Calculated properties

crystal, space group, case, method, result, experiment
LiSr2AgAs2, P-6m2, -, BEEF-vdW, "calculated direct gap E_g,dir 0.184 eV", -
KCd2InSe4, I-42m, +1% biaxial strain in the (001) plane, DSH, "calculated direct gap E_g,dir 1.890 eV", -
SrCF, C2/m, -, SOGGA11, "calculated direct gap E_g,dir 4.668 eV", -
ordered Cd0.75Hg0.25Te, R3m, +0.75% uniaxial strain along [1-100], GW (G0W0 from HSE06), "calculated direct gap E_g,dir 1.029 eV", "Cd0.75Hg0.25Te (alloy, F-43m): optical gap 1.15 eV (film, electrodeposited as x = 0.72, annealed at 300 C with Hg loss, optical absorption)"
Zn4As2IBr, I-4, +1.6% biaxial strain in the (100) plane, HSE06, "calculated direct gap E_g,dir 2.128 eV", -
rutile SnO2, P42/mnm, -, GW (G0W0 from r²SCAN), "calculated direct gap E_g,dir 3.031 eV", band gap 3.7 eV (rutile)
Cd6SeS3Te2, C2, +2.4% shear strain between [100] and [010], CAM-B3LYP, "calculated direct gap E_g,dir 4.071 eV", -
BeZn4Se2Te3, Cm, at 3 GPa, GW (G0W0 from HSE06), "calculated direct gap E_g,dir 2.892 eV", -
ordered Cd0.75Zn0.25O, Pm, +3.6% shear strain between [001] and [010], HSE06, "calculated direct gap E_g,dir 1.067 eV", "unstrained Cd0.75Zn0.25O (alloy, Fm-3m): optical gap 2.8 eV"
BiAs3S2Te4, R3m, -, HSE06+D3(BJ), "calculated direct gap E_g,dir 0.607 eV; hole eff. mass (directional harmonic avg.) 0.103 mₑ", -
SrAl2O4, Fd-3m, -, HSE06, "calculated direct gap E_g,dir 5.439 eV; hole eff. mass (directional harmonic avg.) 1.911 mₑ", SrAl2O4 (P21): optical gap 6.5 eV (onset of fundamental absorption in VUV spectra)
InAl2P2As, Cm, -, r²SCAN+D3(BJ), "calculated direct gap E_g,dir 2.021 eV", -